First-principles data

TlI-type SnS by rev-vdW-DF2 -> cell volume per atom 24.1 Å³/atom [observed: SnS (Pnma): volume 24.54 Å³/atom (diffraction)]
CoPtNi2Si4 [Pm], -0.8% uniaxial strain along [100] by PBEsol -> cell volume per atom 12.5 Å³/atom
Si₃P₄ [P6₃/m], under an applied pressure of 2 GPa by PET-OMat-S (machine-learned potential) -> cell volume per atom 21.2 Å³/atom
AlSc2N3 [P-3m1] by PBE -> directionally averaged hole effective mass (harmonic mean) 0.435 m_0, arithmetic mean of the Voigt and Reuss shear moduli 143.9 GPa, Young's modulus (Voigt–Reuss–Hill average) 351.9 GPa, single-crystal elastic constant C11 423.8 GPa, single-crystal elastic constant C12 120.3 GPa
SnGeSSe₃, atomically thin sheet by r²SCAN -> a-axis length 3.679 Å, b-axis length 6.379 Å, mean nearest-neighbour distance 2.546 Å, thickness t measured between outermost atomic centres 3.132 Å
PdNb₂S₃Se₃, atomically thin sheet, ε_biax = +2.4% in plane by PBEsol -> D(E) averaged from about 0.2 eV below to about 0.2 eV above E_F 0.160 states/eV per atom, energy relative to the unstrained structure 10.72 meV per atom, mean normal membrane stress (tension positive) 2.268 N/m
HgZnSSe [R3m] by MACE-MPA-0 (machine-learned potential) -> lowest zone-center optical phonon frequency (negative if imaginary) 36.29 cm⁻¹
SnSiO₄ [P2], in the TiSiO₄ lattice by PBEsol -> mean nearest-neighbour distance 1.717 Å, average distance from the Sn site to its 4 nearest neighbors 1.940 Å
GeSb₂Se₂Te₂ [Imm2] by PBEsol -> cell volume per atom 28.4 Å³/atom
Co₂NiFe [I4/mmm] by PET-OMat-S (machine-learned potential) -> bulk elastic modulus 171 GPa
InSc₂AlO₆ [R3] by PBEsol -> a-axis length 5.218 Å, unit cell dimension c 13.99 Å, ρ 4.948 g cm⁻³, mean nearest-neighbour distance 1.977 Å
CoNiGeSi [P4mm], -1.5% equibiaxial strain in (100) by PET-OMat-S (machine-learned potential) -> energy relative to the unstrained structure 2.396 meV per atom, average in-plane stress (tensile positive) -2.134 GPa
K₂AgTlI₆ [Fm-3m], under an applied pressure of 2 GPa by MACE-MPA-0 (machine-learned potential) -> cell volume per atom 39.9 Å³/atom
Ge3Si3N8 [Pm], -1% uniaxial strain along [001] by PBEsol -> calculated minimum direct band gap 3.394 eV
NbMoN₂ [Pmm2] by PBE -> ρ 8.537 g cm⁻³, mean nearest-neighbour distance 2.208 Å, a-axis length 2.861 Å, b-axis length 2.917 Å, unit cell dimension c 5.054 Å, average distance from the Nb site to its 6 nearest neighbors 2.213 Å
Pt₂Ni₂GeSi₃ [Pm], +1.6% equibiaxial strain in (001) by MS2 -> D(E) averaged from about 0.2 eV below to about 0.2 eV above E_F 0.281 states/eV per atom